Computed values

[GFN1-xTB (tight binding)] AlB4N5 (I-4m2), -1.5% biaxial strain in the (100) plane: mean atomic volume = 6.7 Å³/atom
[MACE-MPA-0 (machine-learned potential)] Rh (R-3m), at a pressure of 4.5 GPa: mean atomic volume = 13.9 Å³/atom; vs experiment: Rh (Fm-3m) at ambient pressure: volume = 13.75 Å³/atom (diffraction)
[PBEsol] Co2C (Pnnm), under uniaxial strain of +1.6% in the [001] direction: mean atomic volume = 8.9 Å³/atom; vs experiment: unstrained Co2C (Pnnm): volume = 9.38 Å³/atom (diffraction)
[MACE-MPA-0 (machine-learned potential)] CuTiB (P-3m1): mean atomic volume = 11.5 Å³/atom